Simulation summary

Within MACE-MPA-0 (machine-learned potential), cubic UIrSb (F-43m) is found to have a formation energy of -0.45 eV/atom.
Within PBEsol0, scheelite lutetium orthoniobate ((001)-plane biaxial strain: +2.4%) is found to have a computed smallest direct gap of 6.238 eV.
Within WC, CsRbReO4 (I-4) (remark: doubtful: it includes the strain energy of another functional's geometry) is found to have a formation energy of -1.74 eV/atom.
trigonal HfPt2SSe5 (P3m1) was studied in rev-vdW-DF2, where its formation energy equals -0.70 eV/atom.
trigonal Ba2PbMnO6 (P-3m1) (parallel spin configuration) was studied in PBEsol, where its largest spin moment on one atom equals 2.703 μB.
Within SG4, tetragonal Hg2SiS4 (I-42m) is found to have a bulk modulus of 34 GPa.
monoclinic Ag8Cu (C2/m) was studied in PBEsol, where its density of states within about 0.2 eV of the Fermi level equals 0.246 states/eV per atom.
Within TM, orthorhombic InCdBi (Pnma) (remark: doubtful) is found to have a density of states within about 0.4 eV of the Fermi level of 0.446 states/eV per atom.
PbHfO3 (R3c) was studied in PBEsol, where its volume equals 14.0 Å³/atom. Measurements on PbHfO3 (Pbam) find a volume of 14.10 Å³/atom (100 K, diffraction).
Within B3PW91, tetragonal BaCu2O2 (I41/amd) (uniaxially strained by +3% along [001], zero transverse strain) is found to have a computed band gap of 3.30 eV.
hexagonal PtAu15 (P-6m2) was studied in SevenNet-l3i5 (machine-learned potential), where its volume equals 18.0 Å³/atom.
Within r²SCANh, thortveitite-type scandium pyrosilicate (at p = 5 GPa) is found to have a computed smallest direct gap of 6.319 eV.
tetragonal Na2BaIrO4 (I-4m2) was studied in HSE06, where its density equals 5.839 g/cm³, its mean distance to the nearest neighbour equals 2.168 Å, its lattice constant a equals 5.980 Å, its lattice constant c equals 6.990 Å and its mean distance from the Na site to its first shell of neighbours equals 2.609 Å.
trigonal BaInVF6 (P3m1) (120° spiral magnetic order) was studied in HSE12, where its computed band gap equals 3.74 eV.
Within r²SCAN+D3(BJ), monoclinic C14H8S6 (P21/c) (at p = 3 GPa) (remark: without LO-TO splitting) is found to have a highest zone-center phonon frequency of 3310 cm-1.
rhombohedral CrNiF6 (R-3) was studied in PBEsol, where its largest spin moment on one atom equals 1.779 μB.